NaPt4Sb2 in R-3m was studied in DFT (PBEsol) (remark: doubtful: it includes the strain energy of another functional's geometry), where its formation energy equals -0.3 eV/atom.
Within DFT (PBE), CdSeTeZn in #160 (remark: doubtful: it includes the strain energy of another functional's geometry) is found to have a formation energy of -0.5 eV/atom.
magnesium mercury oxide (MgHg2O3) in #36 was studied in MACE-MPA-0 (machine-learned potential), where its formation energy equals -1.1 eV/atom.
Within SevenNet-l3i5 (machine-learned potential), Zr2GeO6 in I4/mmm is found to have a formation energy of -2.5 eV/atom.
Within r2SCAN meta-GGA, silver pyrovanadate in #164 is found to have a formation energy of -1.3 eV/atom.
Within DFT-LDA, Pt4S2SeTe5 in #156 is found to have a formation energy of 0.0 eV/atom.
Within MACE-MPA-0 (machine-learned potential), GaN in P63/mmc (remark: doubtful: it includes the strain energy of another functional's geometry) is found to have a formation energy of -0.1 eV/atom. Experimentally, GaN (P63mc) has a formation enthalpy of -130 kJ/mol (a quantity whose measured values have been debated).
Within SevenNet-l3i5 (machine-learned potential), Cd2Sn2S3Te in Pmmm is found to have a formation energy of -0.4 eV/atom.
samarium chromium germanide (SmCrGe3) in #194 was studied in DFT (PBE), where its formation energy equals -0.4 eV/atom.
infinite-layer CuO2Sr was studied in DFT (PBEsol), where its formation energy equals -1.8 eV/atom.
Ge2Si2Ti3W in #25 was studied in PET-OMAD-S (machine-learned potential), where its formation energy equals -0.4 eV/atom.
scandium indium gallium oxide (ScInGa2O6) in #164 was studied in DFT (PBE) (remark: doubtful: it includes the strain energy of another functional's geometry), where its formation energy equals -2.2 eV/atom.
niobium chromium silicide (Nb2CrSi6) in #21 was studied in DFT (PBEsol), where its formation energy equals -0.5 eV/atom.
Within DFT (PBE), Al2AsP in #160 is found to have a formation energy of -0.6 eV/atom.
B2C2Cd3Sn3 in #187 was studied in PET-OMAD-S (machine-learned potential), where its formation energy equals 0.9 eV/atom.
AsB2N in #156 was studied in DFT-LDA, where its formation energy equals -0.2 eV/atom.